DFT results

formula & symmetry & method & remark & result & experiment \\
\hline
K2C4O2S2·2H2O & P21/c & r²SCAN and r²SCAN+rVV10 & - & electronic permittivity 3.46; ionic permittivity 2.39; refractive index 1.86; birefringence 0.576; reflectance below the gap 0.091; electronic polarisability 24.1 Å³ per formula unit & - \\
BiFeO3 & Pm & HSE06 & - & electronic permittivity 5.62; refractive index 2.37; birefringence 0.186; reflectance below the gap 0.165; electronic polarisability 9.81 Å³ per formula unit & BiFeO3 (R3c): refractive index = 2.6 (film, at 635 nm, approximate, on quartz, grown at 700 °C, transmission); BiFeO3 (R3c): size of the birefringence = 0.34 (at 550 nm, optically negative, 297 K, retardation measured on an oblique cut) \\
Ca4CuP3 & P63/mmc & r2SCAN & - & electronic permittivity 8.29; ionic permittivity 8.19; refractive index 2.88; birefringence 0.161; reflectance below the gap 0.235; electronic polarisability 31.6 Å³ per formula unit & - \\
tetragonal Ba$_3$S$_6$Sc$_2$ & I4/mmm & r²SCAN and r²SCAN+rVV10 & - & electronic permittivity 5.28; ionic permittivity 10.5; refractive index 2.30; birefringence 0.155; reflectance below the gap 0.155; electronic polarisability 42.3 Å³ per formula unit & - \\
Hf7ZrO16 & P-1 & r2SCAN & - & electronic permittivity 4.58; ionic permittivity 13.4; refractive index 2.14; birefringence 0.085; reflectance below the gap 0.132; electronic polarisability 36.1 Å³ per formula unit & - \\
Ca(NH2)2 & P21/c & HSE06 & - & electronic permittivity 2.73; refractive index 1.65; birefringence 0.018; reflectance below the gap 0.060; electronic polarisability 5.86 Å³ per formula unit & - \\
defect chalcopyrite cadmium thiogallate & I-4 & r2SCAN & - & electronic permittivity 5.36; ionic permittivity 3.37; refractive index 2.32; birefringence 0.006; reflectance below the gap 0.157; electronic polarisability 22.6 Å³ per formula unit & electronic permittivity = 6.2 (along c, 300 K), refractive index = 2.3 (single crystal, at 500 nm, in the basal plane) \\
triclinic LAMOX & P1 & r2SCAN & - & electronic permittivity 4.37; ionic permittivity 18.0; refractive index 2.09; birefringence 0.110; reflectance below the gap 0.124; electronic polarisability 23.4 Å³ per formula unit & - \\
monoclinic F$_8$Sc$_2$Zn & C2/m & r2SCAN & - & electronic permittivity 2.48; ionic permittivity 6.31; refractive index 1.57; birefringence 0.091; reflectance below the gap 0.050; electronic polarisability 10.5 Å³ per formula unit & - \\
orthorhombic CeNaO$_7$P$_2$ & Pnma & r²SCAN+U and HSE06 & has imaginary modes & electronic permittivity 2.72; refractive index 1.65; birefringence 0.035; reflectance below the gap 0.060; electronic polarisability 12.6 Å³ per formula unit; highest polar longitudinal frequency 1231 cm-1 & - \\
trigonal SSe$_4$Zn$_5$ & P3m1 & HSE06 & - & electronic permittivity 5.79; refractive index 2.41; birefringence 0.021; reflectance below the gap 0.170; electronic polarisability 32.5 Å³ per formula unit & - \\
Gd3Lu5O12 & P1 & HSE06 & - & electronic permittivity 3.68; refractive index 1.92; birefringence 0.001; reflectance below the gap 0.099; electronic polarisability 32.8 Å³ per formula unit & - \\
monoclinic Al$_2$GaSb$_3$ & Cc & r²SCAN and r²SCAN+rVV10 & - & electronic permittivity 11.5; ionic permittivity 1.28; refractive index 3.39; birefringence 0.009; reflectance below the gap 0.296; electronic polarisability 32.2 Å³ per formula unit & - \\
GdMoO4Br & P-1 & HSE06 & - & electronic permittivity 3.64; refractive index 1.91; birefringence 0.119; reflectance below the gap 0.097; electronic polarisability 14.1 Å³ per formula unit & - \\
tetragonal AgCd$_2$GaS$_4$ & I-42m & HSE06 & - & electronic permittivity 5.39; refractive index 2.32; birefringence 0.031; reflectance below the gap 0.158; electronic polarisability 26.6 Å³ per formula unit & - \\
orthorhombic F$_3$ISn$_2$ & C222$_1$ & r2SCAN & - & electronic permittivity 4.48; ionic permittivity 22.2; refractive index 2.12; birefringence 0.205; reflectance below the gap 0.128; electronic polarisability 18.0 Å³ per formula unit & - \\
tetragonal BiCaFS$_2$ & P4/nmm & r²SCAN and r²SCAN+rVV10 & - & electronic permittivity 11.1; ionic permittivity 112; refractive index 3.33; birefringence 1.497; reflectance below the gap 0.290; electronic polarisability 19.5 Å³ per formula unit & - \\
rhombohedral CsS$_2$Tb & R-3m & HSE06 & - & electronic permittivity 4.52; refractive index 2.13; birefringence 0.118; reflectance below the gap 0.130; electronic polarisability 14.9 Å³ per formula unit & - \\
double perovskite barium magnesium tungstate & - & HSE06 & - & electronic permittivity 4.05; refractive index 2.01; birefringence 0.000; reflectance below the gap 0.113; electronic polarisability 16.1 Å³ per formula unit & - \\
orthorhombic CaCuSe$_3$Y & Cmcm & r2SCAN & - & electronic permittivity 7.07; ionic permittivity 9.50; refractive index 2.66; birefringence 0.145; reflectance below the gap 0.205; electronic polarisability 22.3 Å³ per formula unit & - \\
cubic GePtZr & F-43m & r2SCAN & - & electronic permittivity 15.8; ionic permittivity 3.62; refractive index 3.98; birefringence 0.000; reflectance below the gap 0.358; electronic polarisability 11.7 Å³ per formula unit & - \\
triclinic MnO$_{14}$P$_4$V & P1 & r²SCAN+U and HSE06 & - & electronic permittivity 3.55; ionic permittivity 8.89; refractive index 1.88; birefringence 0.198; reflectance below the gap 0.094; electronic polarisability 27.9 Å³ per formula unit & - \\
rhombohedral CuF$_6$Rh & R-3 & HSE06 & - & electronic permittivity 9.22; refractive index 3.04; birefringence 0.354; reflectance below the gap 0.254; electronic polarisability 16.0 Å³ per formula unit & - \\
rhombohedral NaO$_6$RuSr$_3$ & R-3c & HSE06 & - & electronic permittivity 4.16; refractive index 2.04; birefringence 0.056; reflectance below the gap 0.117; electronic polarisability 18.9 Å³ per formula unit & - \\
orthorhombic barium cuprate & Cmcm & HSE06 & - & electronic permittivity 4.34; refractive index 2.08; birefringence 0.464; reflectance below the gap 0.124; electronic polarisability 8.29 Å³ per formula unit & - \\
orthorhombic gallium niobate & Pnc2 & HSE06 & - & electronic permittivity 4.73; refractive index 2.17; birefringence 0.139; reflectance below the gap 0.137; electronic polarisability 8.44 Å³ per formula unit & - \\
Y3Si5ON9 & Pbcm & r2SCAN & - & electronic permittivity 4.68; ionic permittivity 9.75; refractive index 2.16; birefringence 0.029; reflectance below the gap 0.135; electronic polarisability 28.2 Å³ per formula unit & - \\
natrotantite (Na$_2$O$_{11}$Ta$_4$) & - & r2SCAN & - & electronic permittivity 4.76; ionic permittivity 48.9; refractive index 2.18; birefringence 0.068; reflectance below the gap 0.138; electronic polarisability 27.1 Å³ per formula unit & - \\
K3Y(BO3)2 & Pnnm & r2SCAN & - & electronic permittivity 2.70; ionic permittivity 6.24; refractive index 1.64; birefringence 0.077; reflectance below the gap 0.059; electronic polarisability 15.2 Å³ per formula unit & - \\
cubic barium lutetium tantalate & Fm-3m & r2SCAN & has imaginary modes & electronic permittivity 4.34; ionic permittivity 33.5; refractive index 2.08; birefringence 0.000; reflectance below the gap 0.123; electronic polarisability 18.5 Å³ per formula unit & - \\
monoclinic BiO$_3$Sr & P2$_1$/c & r2SCAN & - & electronic permittivity 7.00; ionic permittivity 23.5; refractive index 2.65; birefringence 0.076; reflectance below the gap 0.204; electronic polarisability 12.3 Å³ per formula unit & - \\
cubic Cu$_3$LaO$_{12}$Rh$_4$ & Im-3 & HSE06 & - & electronic permittivity 9.53; refractive index 3.09; birefringence 0.000; reflectance below the gap 0.261; electronic polarisability 36.5 Å³ per formula unit & - \\